Cu2HgBr6 (C2/c, #15)
functional: r2SCAN+U+rVV10
cell volume per atom: 27.8 Å³ per atom

Pb3SnI2Br6 (C2/m, #12)
functional: r2SCAN+rVV10
avg. Bader vol. (Pb): 25.9 Å3
avg. Bader vol. (Sn): 23.8 Å3
avg. Bader vol. (I): 50.6 Å3
avg. Bader vol. (Br): 41.1 Å3

Hf3Zr3FeGa2 (P-62m, #189)
functional: r2SCAN meta-GGA
DOS(EF): 0.93 per eV per atom

LaFeO3 (Imma, #74)
functional: HSE06 hybrid DFT
largest absolute integrated magnetization in any Fe atomic sphere: 3.97 μB
experiment: LaFeO3 (orthorhombic perovskite, Pnma): ordered moment = 3.9 μB (for Fe)

LaRh2Al3 (P6/mmm, #191)
functional: r2SCAN meta-GGA
cell volume per atom: 18.1 Å³ per atom

C6H5O7PSSn2 (P-1, #2)
functional: r2SCAN+rVV10
electron mass 6° off the [1−10] direction: 2.2 m_0
electron mass 16° off the [10−1] direction: 2.9 m_0

LiLaPu2N4 (Cmcm, #63)
functional: r2SCAN meta-GGA
DOS(EF): 0.038 per eV per atom

KLi6RuO6 (R-3m, #166)
functional: r2SCAN shifted to the HSE06 gap
zero-frequency electronic refractive index: 1.99
high-frequency dielectric constant: 3.97
589 nm refractive index: 2.08
Δn(λ → ∞): 0.044
589 nm birefringence: 0.053
νd: 13

SrBi3 (C2/m, #12)
functional: r2SCAN+rVV10
number of electrons in occupied 6s states per Bi atom: 1.9
centre of gravity of the occupied Bi 6s states with respect to the Fermi energy: -10.81 eV
number of electrons in occupied 6p states per Bi atom: 3.5
centre of gravity of the occupied Bi 6p states with respect to the Fermi energy: -2.43 eV

La3AsO6 (Cmc21)
functional: r2SCAN meta-GGA
enthalpy of formation: -3.13 eV per atom

Sr3Pt2Bi4 (C2/m)
functional: r2SCAN+rVV10
number of electrons in occupied 5d states per Pt atom: 9.2
centre of gravity of the occupied Pt 5d states with respect to the Fermi energy: -3.20 eV
number of electrons in occupied 6s states per Bi atom: 1.8
centre of gravity of the occupied Bi 6s states with respect to the Fermi energy: -11.21 eV
number of electrons in occupied 6p states per Bi atom: 3.9
centre of gravity of the occupied Bi 6p states with respect to the Fermi energy: -2.76 eV

NiPtTe3 (R-3m)
functional: r2SCAN+rVV10
ε″ (interband, 3 eV): 11
ε″ (interband, 5 eV): 7.3

ThPb (I4_1/amd, #141)
functional: r2SCAN meta-GGA
Drude plasma frequency: 4.41 eV
rms band velocity at the Fermi level: 5.14 ×10⁵ m/s
ρ0 × λ: 13.7 ×10⁻¹⁶ Ω m²
minimum plasma frequency: 4.31 eV
highest plasma frequency ωp in any direction: 4.62 eV
ρ0λ along the best axis: 13.5 ×10⁻¹⁶ Ω m²

CuS2F (C222_1, #20)
functional: r2SCAN+rVV10
C44: 26.1 GPa
C55: 46.7 GPa
C66: 21.6 GPa

Sc2GeP (R-3m, #166)
functional: r2SCAN meta-GGA
width of the hyperbolic frequency range: 0.07 eV
average interband ε₂ between 800 and 2500 nm: 21

Sr2RuH6 (Fm-3m)
functional: r2SCAN meta-GGA
energy separation between the two highest valence bands: 0.00 eV